Computed values

- rhombohedral Al2SeS (R3m): LDA hole effective mass m_h* harmonically averaged over directions 0.446 m0, Hill shear modulus 21.97 GPa, aggregate Young's modulus Y (VRH) 54.77 GPa, elastic stiffness constant C11 108.3 GPa, elastic stiffness constant C12 28.61 GPa
- trigonal WMoN2 (P-3m1): PBEsol density of states N(E) averaged over approximately E_F ± 0.2 eV 0.431 states/eV per atom, average Fermi velocity 7.447 10⁵ m/s
- rock-salt ScN (Fm-3m): RPBE volume per atom 12 Å^3/atom [measured: volume = 11.46 Å³/atom (diffraction)]
- Ti3Pb (P63/mmc), +3.6% biaxial strain in the (0001) plane, other dimensions held: PBEsol density of states N(E) averaged over approximately E_F ± 0.2 eV 1.298 states/eV per atom, total energy per atom referenced to zero strain 32.89 meV atom⁻¹, mean in-plane stress (negative in compression) 7.775 GPa